Computed values

We ran DFT-PBEsol on monoclinic Mo<sub>2</sub>W<sub>2</sub>GeSi<sub>7</sub> in Pm and found that its lattice constant a is 4.537 Å, its lattice constant b is 4.537 Å and its lattice constant c is 7.865 Å.

When an As-for-Si substitution (next to 2 Co, 2 Ni and 6 Si) in orthorhombic Ni<sub>3</sub>CoSi<sub>8</sub> in Pmmm (As doping level: 12.5%) is calculated with DFT-PBEsol, the lattice constant a is 3.835 Å, the lattice constant b is 5.387 Å, the lattice constant c is 7.706 Å, the mean distance from the doped site to its 10 nearest neighbours is 2.598 Å and the change in volume per atom is 3.628 %.

We ran DFT-PBEsol on an Ag-for-Zn substitution (site 3 of 4) in rhombohedral ZnS (zinc sulfide) in R3m (on 1 of 16 sublattice sites) and found that its lattice constant a is 3.787 Å, its lattice constant c is 37.49 Å, its mean distance from the doped site to its 4 nearest neighbours is 2.436 Å and its change in volume per atom is 0.795 %.

We ran DFT-PBEsol on orthorhombic AuLi<sub>3</sub>S<sub>2</sub> in Ibam and found that its lattice constant a is 5.747 Å, its lattice constant b is 11.23 Å, its lattice constant c is 6.285 Å, its density is 4.614 g/cm³, its mean distance to the nearest neighbour is 2.408 Å and its shortest distance between two atoms is 2.328 Å. In the lab, it shows a = 5.769, b = 11.287, c = 6.281 Å (153 K, diffraction, on the paper's own axes).

We ran PBE+D3(BJ) on hexagonal ordered W<sub>0.25</sub>Mo<sub>0.75</sub>Se<sub>2</sub> in P-6m2 and found that its lattice constant a is 3.279 Å and its lattice constant c is 25.48 Å.

We ran DFT (r2SCAN) on a Ti-for-Sc substitution (8-fold site) in hexagonal Sc<sub>5</sub>Si<sub>3</sub> in P6<sub>3</sub>/mcm (Ti doping level: 5%) and found that its lattice constant a is 7.874 Å, its lattice constant c is 5.795 Å, its mean distance from the doped site to its 8 nearest neighbours is 2.778 Å and its change in volume per atom is -1.326 %.

When a W-for-Ta substitution in orthorhombic ordered Nb<sub>0.5</sub>Ta<sub>0.5</sub>Si in Pmm2 (on 1 of 8 sublattice sites) is calculated with DFT-PBEsol, the lattice constant a is 3.206 Å, the lattice constant b is 3.976 Å, the lattice constant c is 4.883 Å, the mean distance from the doped site to its 12 nearest neighbours is 2.805 Å and the change in volume per atom is -0.346 %.

We ran DFT-PBE on rhombohedral ZnCdLi<sub>2</sub>P<sub>2</sub> in R3m and found that its lattice constant a is 4.201 Å and its lattice constant c is 20.63 Å.

We ran DFT-PBEsol on rhombohedral MgGeN<sub>2</sub> (magnesium germanium nitride) in R3m and found that its lattice constant a is 3.200 Å and its lattice constant c is 16.20 Å.

We ran DFT-PBE on ScAlN2 in Pmn21 and found that its lattice constant a is 3.338 Å, its lattice constant b is 5.982 Å and its lattice constant c is 4.892 Å.

We ran DFT-PBEsol on Mo substituting for Nb in ferroelectric LiNbO3 in R3c (1 in 8) and found that its lattice constant a is 5.129 Å, its lattice constant c is 13.78 Å, its mean distance from the doped site to its 6 nearest neighbours is 1.955 Å and its change in volume per atom is -0.425 %.

When Co substituting for Pd in PdTe2 in Pa-3 (1 in 8) is calculated with DFT-PBEsol, the lattice constant a is 6.523 Å, the mean distance from the doped site to its 6 nearest neighbours is 2.552 Å and the change in volume per atom is -1.910 %.

When Sn substituting for Sb (next to 2 Ga and 2 In) in InGa3Sb4 in Amm2 (12.5% Sn) is calculated with DFT-PBE, the lattice constant a is 4.436 Å, the lattice constant b is 8.953 Å, the lattice constant c is 12.67 Å, the mean distance from the doped site to its 4 nearest neighbours is 2.707 Å and the change in volume per atom is -0.059 %.

When trigonal GeSi<sub>2</sub> in P3m1 is calculated with DFT-PBEsol, the lattice constant a is 3.903 Å and the lattice constant c is 19.10 Å.

When a Se-for-S substitution in lautite (CuAsS) in Pnma (on 1 of 8 sublattice sites) is calculated with DFT (r2SCAN), the lattice constant a is 11.39 Å, the lattice constant b is 3.787 Å, the lattice constant c is 5.433 Å, the mean distance from the doped site to its 4 nearest neighbours is 2.404 Å and the change in volume per atom is 1.320 %.

When a P-for-O substitution in alpha-lithium aluminate (-0.75% (0001) biaxial strain ({111} of the parent cubic lattice), 1 out of 14 replaced) is calculated with DFT-PBEsol, the lattice constant a is 2.782 Å, the lattice constant c is 14.91 Å, the mean distance from the doped site to its 6 nearest neighbours is 2.253 Å and the change in volume per atom is 4.870 %.

We ran DFT-PBEsol on monoclinic Sr<sub>3</sub>P<sub>4</sub> in Cc and found that its lattice constant a is 5.790 Å, its lattice constant b is 17.20 Å and its lattice constant c is 7.641 Å.

When a Ga-for-Si substitution (site 1 of 3) in monoclinic ordered W<sub>0.75</sub>Mo<sub>0.25</sub>Si<sub>2</sub> in C2/m (on 1 of 24 sublattice sites) is calculated with DFT-PBE, the lattice constant a is 9.127 Å, the lattice constant b is 9.125 Å, the lattice constant c is 4.564 Å, the mean distance from the doped site to its 10 nearest neighbours is 2.659 Å and the change in volume per atom is 0.492 %.

We ran DFT (r2SCAN) on monoclinic ZrHf<sub>2</sub>GeO<sub>8</sub> in P2/m and found that its lattice constant a is 4.719 Å, its lattice constant b is 3.158 Å and its lattice constant c is 9.476 Å.

When orthorhombic Sb<sub>2</sub>SSeI<sub>2</sub> in Pmn2<sub>1</sub> is calculated with PBE+D3(BJ), the lattice constant a is 4.082 Å, the lattice constant b is 8.547 Å and the lattice constant c is 10.25 Å.

We ran DFT (r2SCAN) on a P-for-N substitution (site 2 of 3) in rhombohedral ordered Hf<sub>0.2</sub>Ti<sub>0.8</sub>N in R-3m (on 1 of 20 sublattice sites) and found that its lattice constant a is 3.077 Å, its lattice constant c is 37.42 Å, its mean distance from the doped site to its 6 nearest neighbours is 2.318 Å and its change in volume per atom is 3.027 %.

When monoclinic SnHfO<sub>4</sub> in P2<sub>1</sub>/m is calculated with DFT (r2SCAN), the lattice constant a is 5.996 Å, the lattice constant b is 3.449 Å, the lattice constant c is 7.185 Å, the density is 8.647 g/cm³, the mean distance to the nearest neighbour is 2.034 Å and the β of the conventional cell is 111.0 °.

We ran DFT-PBEsol on rhombohedral Ta<sub>2</sub>VTi<sub>2</sub>C<sub>5</sub> in R-3m and found that its lattice constant a is 3.063 Å and its lattice constant c is 37.29 Å.

We ran DFT-PBEsol on orthorhombic AgPAsI in Pmm2 and found that its lattice constant a is 3.569 Å, its lattice constant b is 4.283 Å and its lattice constant c is 6.005 Å.